compound & symmetry & case & functional & remark & result & measured \\
\hline
BaRaTe$_{6}$ & P-4 & - & mBEEF & - & E$_{f}$ -1.01 eV per atom & - \\
HfTiNS & P-3m1 & - & r2SCAN+SOC & - & average volume per atom 13.3 Å3/atom & - \\
BaPd$_{2}$Si & R-3m & cell parameters taken from BaPd$_{2}$Ga & optB88-vdW & - & N(E) within ~0.2 eV of E$_{F}$ 0.608 states/eV per atom; average v$_{F}$ 5.598 10⁵ m/s & - \\
Ba$_{2}$ZnO$_{2}$BrCl & Cm & - & TPSS & doubtful: it includes the strain energy of another functional's geometry & ΔE$_{mix}$ vs. C2/m Ba$_{2}$ZnO$_{2}$Cl$_{2}$ and C2/m Ba$_{2}$ZnO$_{2}$Br$_{2}$ 3.624 meV/atom & - \\
Zr$_{4}$Ag & I4/mmm & - & SG4 & - & N(E) within ~0.2 eV of E$_{F}$ 0.871 states/eV per atom & - \\
BaMgAsBr & P4/nmm & - & r2SCAN & - & lowest zone-center optical phonon frequency (negative if imaginary) 43.84 cm-1; one-third of the trace of the high-frequency dielectric tensor 6.219; direction-averaged n(0) 2.494 & - \\
Ba$_{10}$CaLa & I4/mmm & (100) in-plane biaxial strain of +1% & MACE-MPA-0 (machine-learned potential) & - & lowest zone-center optical phonon frequency (negative if imaginary) 25.98 cm-1 & - \\
ScTaB$_{2}$ & Amm2 & - & r2SCAN & - & ρ 8.497 g cm⁻³; average nearest-neighbour interatomic distance 2.143 Å; unit cell dimension a 3.139 Å; b-axis lattice constant 3.400 Å; c lattice constant 9.065 Å; average Ta-site bond length (6 nearest neighbors) 2.401 Å & - \\
Mg$_{6}$HfZr$_{2}$In$_{3}$ & C2/m & - & SevenNet-0 (machine-learned potential) & - & transverse wave speed c$_{T}$ in a polycrystalline solid 1.861 km s⁻¹; Θ$_{D}$ (elastic) 224.1 K & - \\
CaInF$_{6}$ & Fm-3m & - & HSE06 & - & lowest zone-center optical phonon frequency (negative if imaginary) 39.57 cm-1 & - \\
Cu$_{3}$AsS$_{4}$ & P-43m & - & HSE06 & - & lowest zone-center optical phonon frequency (negative if imaginary) 67.22 cm-1 & - \\
Ta$_{3}$W$_{2}$Co & P4/mmm & - & r2SCAN & - & average volume per atom 16.0 Å3/atom & - \\
CsAcTeSe & R3m & under uniaxial strain of -0.5% in the [11-20] direction & r2SCAN & - & static dielectric constant 10.9 & - \\
HgIn$_{2}$Se$_{4}$ & P-42m & - & PET-OMat-S (machine-learned potential) & - & average volume per atom 30.6 Å3/atom & HgIn2Se4 (I-4): volume = 28.00 Å³/atom (diffraction) \\
CdHg3SSeTe2 & Cm & - & HSE06 & - & computed band gap 0.30 eV & - \\
Hf2MoC3 & P-3m1 & - & PBEsol+DMFT & - & largest persistent d-electron local moment in the paramagnet 0.054 μB; max. instantaneous d moment 1.740 μB; quasiparticle mass renormalization 1.065 & - \\